DFT results

Task: estimate the an optimally tuned hybrid with spin-orbit coupling result for Rb2TlH3S3 [No. 8].
Answer: computed band gap 3.54 eV

Q: What does r²SCAN give for ScC2N3Te [No. 51]?
A: The electronic permittivity is 4.87.

Q: What does r²SCAN+rVV10 give for K3AuS3 [P42/mnm]?
A: The formation energy is -0.92 eV/atom.

Q: What does r²SCAN give for MgPdI6 [P312]?
A: The field gradient Vzz at I is 75.25 10²¹ V/m², the asymmetry η of the gradient at I is 0.42 and the quadrupole coupling of ¹²⁷I is 1251.8 MHz.

Task: estimate the r²SCAN+rVV10 result for Cs2HgS2 [No. 72].
Answer: density 5.06 g/cm³, energy above competing phases 39 meV/atom and cohesive energy 2.70 eV/atom

Q: What does r²SCAN give for ZrNbS4 [No. 10]?
A: The volume is 21.9 Å³/atom.

Task: estimate the r²SCAN+U result for LiTl2CoF6 [P-3m1].
Answer: density 6.67 g/cm³ and energy above competing phases 63 meV/atom

Task: estimate the r²SCAN result for BaAcAgO3 [No. 44].
Answer: net magnetic moment 0.00 μB/atom

Q: What does r²SCAN+D4 give for HgTi(BO3)2 [No. 148]?
A: The formation energy is -2.39 eV/atom.

Q: What does r²SCAN give for LaDyAl2O6 [No. 155]?
A: The density is 7.13 g/cm³ and the energy above competing phases is 32 meV/atom.

Q: What does HSE06, of the electrons alone, at long wavelengths give for vacancy-ordered double perovskite cesium hexachlorogermanate?
A: The birefringence is 0.000 and the refractive index is 1.610.
Measurements on it find a refractive index of 1.68 (I1_1, at 589 nm).

Q: What does r²SCAN give for Tl4NbMoS4 [No. 6] (wavelength: 633, thickness: 10)?
A: The least plasma energy over polarisations is 1.59 eV, the reflectance at 633 nm is 45 %, the plasmonic quality −ε1/ε2 at 633 nm is 0.15, the lightness L* is 72, the redness a* is 2 and the yellowness b* is -1.

Task: estimate the r²SCAN+rVV10 result for ZnAu2BrCl3 [Ima2].
Answer: formation energy -0.66 eV/atom

Task: estimate the r²SCAN+rVV10 result for InPb [No. 129].
Answer: computed band gap 0.00 eV
Experiment gives InPb (phase not stated) a band gap of 0 eV (a metal, no gap).

Task: estimate the r²SCAN result for MoAlB3 [No. 63].
Answer: net magnetic moment 0.00 μB/atom

Q: What does r²SCAN give for NbP3 [No. 62]?
A: The states at Fermi level is 0.149 per eV per atom.

Q: What does r²SCAN give for LuSc(BO3)2 [No. 14]?
A: The mean mass of the heavier carrier is 2.57 mₑ and the ratio of the heavier carrier's mean mass to the lighter one's is 1.34.

Task: estimate the r²SCAN+rVV10, from the optical spectrum result for HfMoTe [P4/nmm].
Answer: plasma energy of the free electrons 2.61 eV

Q: What does r²SCAN give for Ta2Ni2Ru [No. 139]?
A: The net magnetic moment is 0.00 μB/atom.

Task: estimate the r²SCAN result for NpB2C [No. 166].
Answer: largest atomic moment 3.07 μB, magnetisation 0.00 T, size of the spin polarisation at Fermi level 0.0 % and lead of parallel spins over the best other order -44 meV per magnetic atom
Experimentally, it has an ordered moment of 1.05 μB (for Np, 4 K, 237Np Mössbauer spectroscopy).

Q: What does r²SCAN give for zirconium nitride chloride (ZrNCl) [No. 129]?
A: The volume is 17.8 Å³/atom.
When ZrNCl (R-3m) is measured, the volume is 17.29 Å³/atom (diffraction).

Task: estimate the phonons alone in r²SCAN, at 300 K result for Ba2RhH6 [No. 225].
Answer: mean free path of electrons at 300 K in r2SCAN 18.7 nm

Task: estimate the PBEsol result for Sr2Pd2H [No. 123].
Answer: density 6.50 g/cm³ and states at Fermi level 0.29 per eV per atom

Q: What does r²SCAN give for RbPt2Be2 [No. 139]?
A: The volume is 19.5 Å³/atom.